When rhombohedral lanthanum orthoferrite [R-3c] is calculated with RPBE, the density of states within about 0.2 eV of the Fermi energy is 0.545 states/eV per atom and the largest local spin magnetic moment μ_spin is 2.918 Bohr magnetons. As measured, LaFeO3 (Pnma) has an ordered moment of 4 μB (for Fe, 290 K, neutron powder diffraction).
When TiCuSn [P63mc] (+3% shear strain between [1-100] and [11-20]) is calculated with PBEsol, the density of states within about 0.2 eV of the Fermi energy is 0.526 states/eV per atom, the E(ε) − E(0) is 2.756 meV/atom and the shear stress is 1.793 GPa.
When stannite Ag2CoSnS4 is calculated with PBEsol, the density of states within about 0.2 eV of the Fermi energy is 0.443 states/eV per atom, the spin polarization near the Fermi level is -56.76 % and the largest local spin magnetic moment μ_spin is 1.934 Bohr magnetons.
When MoVC2 [Pmma] (+0.5% biaxial strain in the (010) plane) is calculated with vdW-DF-cx, the density of states within about 0.2 eV of the Fermi energy is 0.613 states/eV per atom.
We ran optB86b-vdW on TaNbCN [P3m1] (-3.6% biaxial strain in the (10-10) plane) and found that its density of states within about 0.2 eV of the Fermi energy is 0.575 states/eV per atom, its mean carrier speed at the Fermi energy is 4.081 10⁵ m/s, its E(ε) − E(0) is 22.21 meV/atom and its average of the two in-plane principal stresses (tension taken as positive) is -6.300 GPa.
We ran r2SCAN on CuSnP2 [I-42d] and found that its density of states within about 0.2 eV of the Fermi energy is 0.477 states/eV per atom.
When Ag5CuSn2 [Pm] (+1% uniaxial strain along [001], other dimensions held) is calculated with PBEsol, the density of states within about 0.2 eV of the Fermi energy is 0.264 states/eV per atom.
When AuPZr2O6 [P4/mmm] is calculated with PBEsol, the density of states within about 0.2 eV of the Fermi energy is 0.317 states/eV per atom.
We ran PBEsol on ZnSn [I-4m2] and found that its density of states within about 0.2 eV of the Fermi energy is 0.517 states/eV per atom and its mean carrier speed at the Fermi energy is 12.29 10⁵ m/s.
When NaLaHfNbO6 [F-43m] is calculated with PBE, the density of states within about 0.2 eV of the Fermi energy is 0.278 states/eV per atom.
We ran PBE on Co2ZrSi2 [I4/mmm] and found that its density of states within about 0.2 eV of the Fermi energy is 0.535 states/eV per atom.
We ran r2SCAN on Ni4SiGe3 [Pm] (+2% biaxial strain in the (001) plane) and found that its density of states within about 0.2 eV of the Fermi energy is 0.272 states/eV per atom, its E(ε) − E(0) is 7.815 meV/atom and its average of the two in-plane principal stresses (tension taken as positive) is 4.712 GPa.
We ran PBE on Ga [I-43d] (+3% uniaxial strain along [110]) and found that its density of states within about 0.2 eV of the Fermi energy is 0.433 states/eV per atom and its σ_uniaxial (tensile > 0) is 1.063 GPa.
We ran r2SCAN on WNi2RuSi4 [Pm] (at 6 GPa) and found that its density of states within about 0.2 eV of the Fermi energy is 0.339 states/eV per atom.
We ran PBEsol on Cd3SSeTe [P3m1] and found that its density of states within about 0.2 eV of the Fermi energy is 0.210 states/eV per atom.
When Ni (nickel) [Fm-3m] (+1.5% biaxial strain in the (001) plane, other dimensions held) is calculated with r2SCAN, the density of states within about 0.2 eV of the Fermi energy is 1.350 states/eV per atom, the mean carrier speed at the Fermi energy is 3.267 10⁵ m/s, the spin polarization near the Fermi level is -78.21 % and the largest local spin magnetic moment μ_spin is 0.754 Bohr magnetons. Experimentally, unstrained Ni (Fm-3m) has an ordered moment of 0.62 μB (for Ni, neutron scattering).
When Fe2AlB2 [Cmmm] (-1% biaxial strain in the (100) plane) is calculated with PBE, the density of states within about 0.2 eV of the Fermi energy is 0.410 states/eV per atom, the spin polarization near the Fermi level is -5.09 %, the largest local spin magnetic moment μ_spin is 1.315 Bohr magnetons, the E(ε) − E(0) is 2.374 meV/atom and the average of the two in-plane principal stresses (tension taken as positive) is -4.033 GPa. When unstrained Fe2AlB2 (orthorhombic Fe2AlB2 type, Cmmm) is measured, the ordered moment is 1.4 μB (for Fe, neutron powder diffraction).
We ran r2SCAN on NbMoPt6 [P-6m2] (-1% uniaxial strain along [0001]) and found that its density of states within about 0.2 eV of the Fermi energy is 0.550 states/eV per atom, its E(ε) − E(0) is 1.748 meV/atom and its σ_uniaxial (tensile > 0) is -3.429 GPa.
We ran PBEsol on Zr5CN4 [C2/m] (+1% biaxial strain in the (001) plane) and found that its density of states within about 0.2 eV of the Fermi energy is 0.304 states/eV per atom, its E(ε) − E(0) is 3.933 meV/atom and its average of the two in-plane principal stresses (tension taken as positive) is 5.328 GPa.
We ran PBE on CrTaTe4 [Cmmm] and found that its density of states within about 0.2 eV of the Fermi energy is 0.562 states/eV per atom, its spin polarization near the Fermi level is 24.88 % and its largest local spin magnetic moment μ_spin is 2.465 Bohr magnetons.
We ran r2SCAN on HfWCN [Pmn21] (on the lattice of NbWCN) and found that its density of states within about 0.2 eV of the Fermi energy is 0.599 states/eV per atom.
We ran PBE on TaSiGe [F222] and found that its density of states within about 0.2 eV of the Fermi energy is 0.337 states/eV per atom.
When TiW [Cmmm] (-0.8% biaxial strain in the (010) plane) is calculated with WC, the density of states within about 0.2 eV of the Fermi energy is 1.371 states/eV per atom and the mean carrier speed at the Fermi energy is 4.063 10⁵ m/s.
We ran revTPSS on Hf2Ti2CN3 [Cm] and found that its density of states within about 0.2 eV of the Fermi energy is 0.352 states/eV per atom.
When CoNiGe [P3m1] (on the lattice of PdNiGe) is calculated with r2SCAN, the density of states within about 0.2 eV of the Fermi energy is 0.639 states/eV per atom, the spin polarization near the Fermi level is -39.72 % and the largest local spin magnetic moment μ_spin is 1.743 Bohr magnetons.
We ran RPBE on fct iron platinum and found that its density of states within about 0.2 eV of the Fermi energy is 0.693 states/eV per atom, its mean carrier speed at the Fermi energy is 4.914 10⁵ m/s, its spin polarization near the Fermi level is -45.34 % and its largest local spin magnetic moment μ_spin is 3.002 Bohr magnetons. Experiment gives it an ordered moment of 2.8 μB (for Fe, by neutron diffraction, on a bulk sample).
We ran PBEsol on fluorite-type titanium dihydride (remark: doubtful: the average over energy may be far from the value at the Fermi level itself, and can even change the other way) and found that its density of states within about 0.2 eV of the Fermi energy is 0.562 states/eV per atom.
We ran PW91 on ZrVC2 [P4/mmm] (on the lattice of ZrTaC2) and found that its density of states within about 0.2 eV of the Fermi energy is 0.562 states/eV per atom and its mean carrier speed at the Fermi energy is 3.532 10⁵ m/s.
We ran PBEsol on an ultrathin sheet of NaGaSSe (on the lattice of InGaSSe) and found that its density of states within about 0.2 eV of the Fermi energy is 1.416 states/eV per atom.
When SrMnPb2 [I4/mmm] is calculated with r2SCAN (remark: not the ground state), the density of states within about 0.2 eV of the Fermi energy is 0.451 states/eV per atom, the spin polarization near the Fermi level is 27.66 % and the largest local spin magnetic moment μ_spin is 4.177 Bohr magnetons.
When CuAl2B6 [C2/m] is calculated with PBEsol, the density of states within about 0.2 eV of the Fermi energy is 0.183 states/eV per atom.
When Pt2Y [Fd-3m] is calculated with PBEsol, the density of states within about 0.2 eV of the Fermi energy is 0.550 states/eV per atom.